{"compound": "tetragonal CoPt(001) surface", "space_group": "P4/nmm, No. 129", "system": "thickness t = 14.4 Å", "method": "HSE06", "remark": "doubtful: the cells may be in different spin or electronic states, so their differences needn't come from the stated change", "net magnetization [μ_B/atom]": 1.19}
{"compound": "trigonal Na₂SrO₂", "space_group": "P3̄m1, No. 164", "system": "V_Sr⁰ defect, 45-site supercell", "method": "optPBE-vdW", "cell spin magnetic moment [μB]": 2, "largest local spin magnetic moment μ_spin [μB]": 0.180}
{"compound": "orthorhombic MnPd₄Zn₃", "space_group": "Pmmm, No. 47", "method": "r2SCAN+SOC", "density of electronic states g(E) within roughly 0.4 eV on either side of the Fermi level [states/eV per atom]": 0.254, "largest local spin magnetic moment μ_spin [μB]": 4.166, "largest absolute orbital contribution to an atom's magnetic moment [μB]": 0.012}
{"compound": "wurtzite-stannite Cu₂CdSiSe₄", "system": "C_Se defect (site 2 of 3), 1 of 16 replaced", "method": "DD-RSH-CAM", "remark": "doubtful", "theoretical maximum bandgap in the neighbourhood of the Fermi energy [eV]": 0.922, "cell spin magnetic moment [μB]": 0.000}
{"compound": "tetragonal Nb₂Ru₃In(110) surface", "space_group": "P4/mmm, No. 123", "system": "thickness t = 9.0 Å", "method": "vdW-DF-cx", "remark": "doubtful: it includes the strain energy of another functional's geometry", "surface energy [J/m^2]": 2.18}
{"compound": "CrWB2", "space_group": "I41md", "method": "r2SCAN", "theoretical VBM–CBM gap [eV]": 0.00}
{"compound": "triclinic SrAs₂Se₄", "space_group": "P1, No. 1", "method": "r2SCAN", "bulk modulus [GPa]": 19}
{"compound": "monoclinic VFe₅S₈", "space_group": "Pm, No. 6", "method": "PET-OMat-S (machine-learned potential)", "remark": "doubtful: the cell and its end members may not have kept one structure", "ΔE_mix vs. P63/m V₃S₄ and P63/m Fe₃S₄ [meV/atom]": -5.740}
{"compound": "Co2Cu2Ag3Al", "space_group": "P4mm", "method": "BEEF-vdW", "remark": "doubtful", "electron spin polarization in an energy window around E_F [%]": -35.10}
{"compound": "monoclinic Ba₂Cu₂BiS₅(010) surface", "space_group": "C2/m, No. 12", "system": "thickness t = 8.1 Å", "method": "r2SCAN+D3(BJ)-ATM", "density of electronic states g(E) within roughly 0.2 eV on either side of the Fermi level [states/eV per atom]": 0.507}
{"compound": "tetragonal VCo₄Al₅(110) surface", "space_group": "P4/mmm, No. 123", "system": "thickness t = 4.0 Å", "method": "HSE06", "density of electronic states g(E) within roughly 0.2 eV on either side of the Fermi level [states/eV per atom]": 0.405}
{"compound": "MgCdZn2Te4", "space_group": "P3m1", "method": "PET-MAD-S 1.6 (machine-learned potential)", "remark": "without LO-TO splitting", "ω_max(Γ) [cm^-1]": 285}
{"compound": "tetragonal Mn₂IrGa", "space_group": "P4/mmm, No. 123", "system": "Ge_Ga defect, 1 of 8 replaced", "method": "r2SCAN", "remark": "not the ground state; doubtful: it relaxed to a cell whose proportions differ from the given one's by over 8%", "density of electronic states g(E) within roughly 0.4 eV on either side of the Fermi level [states/eV per atom]": 0.506, "electron spin polarization in an energy window around E_F [%]": -35.08, "cell spin magnetic moment [μB]": 63.26, "largest local spin magnetic moment μ_spin [μB]": 3.873}
{"compound": "FrNaS", "space_group": "Cmcm", "method": "r2SCAN", "effective mass of electrons [m₀]": 0.27}
{"compound": "rhombohedral InAl₆P₄As₃", "space_group": "R3m, No. 160", "system": "V_As⁰ defect (site 3 of 3), 42-site supercell", "method": "r2SCAN", "cell spin magnetic moment [μB]": 1, "largest local spin magnetic moment μ_spin [μB]": 0.093}
{"compound": "orthorhombic YTaN₂O", "space_group": "Ima2, No. 46", "method": "LDA", "theoretical VBM–CBM gap [eV]": 1.04, "experiment": "YTaN2O (alloy, Pnma): band gap 2.1 eV (diffuse reflectance)"}
{"compound": "orthorhombic Sr₄Pt₃P", "space_group": "Pmm2, No. 25", "system": "Hf_Sr defect (next to 4 P and 3 Pt), 1 of 16 replaced", "method": "HSE06", "density of electronic states g(E) within roughly 0.4 eV on either side of the Fermi level [states/eV per atom]": 0.313}
{"compound": "trigonal In₄PAsSb₂", "space_group": "P3m1, No. 156", "method": "MACE-MPA-0 (machine-learned potential)", "elastic constant C44 [GPa]": 17.69, "Poisson's ratio (Voigt–Reuss–Hill average)": 0.318, "Vickers hardness (empirical model) [GPa]": 2.938, "polycrystalline longitudinal sound velocity [km/s]": 3.726, "transverse elastic wave velocity in the polycrystal [km/s]": 1.925, "Debye temperature derived from elastic moduli [K]": 202.2}
{"compound": "Ba2IrO4", "space_group": "I4/mmm", "system": "Se substituting for O (next to 1 Ir), 1 in 20", "method": "HSE06", "ΔE_sub [eV]": 2.65}
{"compound": "BeZnSe2", "space_group": "Pmn21", "system": "(100) surface, 9.5 Å film", "method": "PBEsol", "valence band maximum below the vacuum level [eV]": 5.83}
{"compound": "hexagonal HfMn₂O₃", "space_group": "P6̄2c, No. 190", "method": "HSE06", "formation energy from the elements [eV atom⁻¹]": -2.04}
{"compound": "fluorite CaF₂(311) surface", "system": "thickness t = 9.8 Å", "method": "LDA", "remark": "doubtful: it includes the strain energy of another functional's geometry", "surface energy [J/m^2]": 1.06, "experiment": "CaF2 (Fm-3m): surface energy 0.45 J/m² (experimental)"}
{"compound": "SnPtGe", "space_group": "F-43m", "system": "(110) surface, 4.4 Å film", "method": "HISS", "theoretical VBM–CBM gap [eV]": 0.00}
{"compound": "tetragonal Ba₂CoN₂(001) surface", "space_group": "I4/mmm, No. 139", "system": "thickness t = 6.3 Å", "method": "HSE06", "remark": "doubtful", "theoretical VBM–CBM gap [eV]": 0.68}